Computed values

Crystal, Space group, System, Functional, Remark, Result, expt.
copper germanide Cu5Ge, "C2/m, no. 12", "(100) face, 3.8-Å-thick slab", DFT-PBEsol, doubtful, work function 4.26 eV, -
MgV2P2O10, "C2/m, no. 12", "Fe replacing vanadium, substituted fraction x = 1/6", DFT-HSE06, -, calculated gap between filled and empty levels 1.676 eV; net spin moment of the cell 9 μB; largest spin moment on one atom 3.182 μB, -
Ta5W4Al, P4/mmm, "(110) surface, 9.2 Å film", DFT-r2SCAN, doubtful, density of states within about 0.2 eV of the Fermi level 0.683 states/eV per atom, -
rhodium iridium telluride RhIr2Te6, "C2/m, no. 12", -, TM, -, density of states within about 0.4 eV of the Fermi level 0.293 states/eV per atom, -
niobium selenide NbSe5, -, "Te replacing Se (next to 1 Nb and 2 Se) in a sheet, substituted fraction x = 1/30", DFT-r2SCAN, doubtful, work function 4.43 eV, -
intermetallic Fe5Ga, "Cmmm, no. 65", "(100) face, 3.9-Å-thick slab", r2SCAN+SOC, -, net magnetic moment 2.31 μB/atom, -
TiMoCN, "P63mc, no. 186", "S replacing N, substituted fraction x = 1/8", DFT-r2SCAN, -, density of states within about 0.4 eV of the Fermi level 0.362 states/eV per atom; spin polarisation near the Fermi level 5.23 %; net spin moment of the cell 8.442 μB; largest spin moment on one atom 0.555 μB, -
TaSnS3Se, "P3m1, no. 156", -, vdW-DF2, -, density of states within about 0.4 eV of the Fermi level 0.407 states/eV per atom, -
Ga2NP, -, "(110) film, about 9 Å thick (on the ordered crystal's own axes)", DFT-r2SCAN, -, calculated smallest direct gap 1.869 eV, -
Pt2AuAg8, C2/m, -, DFT-HSE06, doubtful: it includes the strain energy of another functional's geometry, formation energy -0.02 eV/atom, -
Ni8Ga2Sb, C2/m, "(001) surface, 5.5 Å film", DFT-HSE06, -, calculated band gap 0.00 eV, -
potassium barium molybdenum oxide K2BaMo2O8, "R-3m, no. 166", "Nb replacing Mo, substituted fraction x = 1/4", SCAN+rVV10, -, net spin moment of the cell 1 μB; largest spin moment on one atom 0.272 μB, -
ordered SnCdSTe0.75Se0.25, "Fmm2, no. 42", -, DFT-r2SCAN, -, volume 26.0 Å³/atom, -
HfSb2, I4/mcm, -, sX-LDA, -, density of states within about 0.2 eV of the Fermi level 0.199 states/eV per atom, -
hexagonal CdTe, -, -, mBJ, -, calculated widest gap near the Fermi level 1.772 eV; calculated gap between filled and empty levels 1.772 eV, "CdTe (P63mc): band gap 1.47 eV (film, UV-Vis absorption)"
Pd4As, P-421c, "(001) surface, 11.3 Å film", DFT-HSE06, -, density of states within about 0.2 eV of the Fermi level 0.415 states/eV per atom, -